First-principles data

AuBiNa2 (Cmcm); HSE06; calculated minimum vertical band gap: 0.684 eV
Cd3Mg2S3Te2 (R3m); HSE06; calculated minimum vertical band gap: 1.043 eV
O8Sb2SnSr (C2/m); HSE06; calculated minimum vertical band gap: 3.465 eV
open-framework Si (Si24), +1.6% [010] uniaxial strain, lateral dimensions fixed; r²SCAN; calculated minimum vertical band gap: 0.837 eV [experiment: unstrained Si (Cmcm): smallest direct gap 1.51 eV (single crystal, optical absorption)]
zinc-blende ZnS (F-43m), +0.8% biaxial strain in the (110) plane; DD-RSH-CAM; calculated minimum vertical band gap: 3.938 eV [experiment: unstrained ZnS (sphalerite, F-43m): band gap 3.6 eV (at Γ)]
AsBa2Li2Sb (P-6m2); HSE06; calculated minimum vertical band gap: 1.407 eV
CdCu2S2Se2Sn (C2), (001) biaxial strain, ε = -0.75%; HSE06; calculated minimum vertical band gap: 0.952 eV; energy relative to the unstrained structure: 0.701 meV per atom; average of the two in-plane principal stresses (tension taken as positive): -0.645 GPa
stannite-type Cu2SiTe4Zn, pressurized to 1.5 GPa; HSE06; calculated minimum vertical band gap: 1.233 eV [experiment: Cu2SiTe4Zn (tetragonal, I-42m) at ambient pressure: band gap 1.47 eV]
Ga4CO4 (I-4), +1.5% uniaxial strain along [110], other dimensions held; B1WC; calculated minimum vertical band gap: 3.311 eV
r-BN (R3m); HSE06; calculated minimum vertical band gap: 6.135 eV [experiment: BN (hexagonal (h-BN), P63/mmc): smallest direct gap 6.45 eV (film, doped, 300 K, photocurrent excitation spectroscopy)]
4H-CSi, pressurized to 5 GPa; MS0; calculated minimum vertical band gap: 3.938 eV [experiment: CSi (cubic, F-43m) at ambient pressure: smallest direct gap 6.0 eV (300 K)]
InB3N4 (Pm); HSE06; calculated minimum vertical band gap: 1.438 eV; m_h* (harmonic average over directions): 0.651 mₑ; Voigt–Reuss–Hill shear modulus: 121.8 GPa; VRH-averaged elastic modulus E: 311.3 GPa; Hill-averaged Poisson ratio: 0.278; aggregate compressional wave velocity V_P: 8.983 km/s
BaBi2S4 (R-3m), lattice parameters set to SrBi2S4 values; B3LYP; calculated minimum vertical band gap: 2.046 eV
Rb2NaP (P63/mmc); HSE06; calculated minimum vertical band gap: 0.829 eV
As4Ga5P (Imm2); r²SCAN; calculated minimum vertical band gap: 1.198 eV [experiment: As4Ga5P (alloy, F-43m): band gap 1.62 eV (300 K)]
Cd2HgS2Te (Imm2), (010) biaxial strain, ε = -1.5%; B1WC; calculated minimum vertical band gap: 0.828 eV
AgAl2LiSe3Te (P1); HSE06; calculated minimum vertical band gap: 2.948 eV
bromellite (BeO), (10-10) biaxial strain, ε = +2%; HSE06; calculated minimum vertical band gap: 9.159 eV [experiment: unstrained BeO (P63mc): band gap 10.6 eV]
Mo2SSe7W2 (Cm), -1.5% strain applied along the [001] axis; rVV10; calculated minimum vertical band gap: 1.011 eV
GaSCl (P21/m); HSE06+D3; calculated minimum vertical band gap: 4.324 eV
K2NaP (F-43m); PBEsol; calculated minimum vertical band gap: 0.970 eV
CdNaP (P63/mmc); B3LYP; calculated minimum vertical band gap: 1.283 eV
WMo2Se2Te4 (P-6m2); HSE06; calculated minimum vertical band gap: 0.901 eV
Br2INa (R-3m); LDA; calculated minimum vertical band gap: 0.961 eV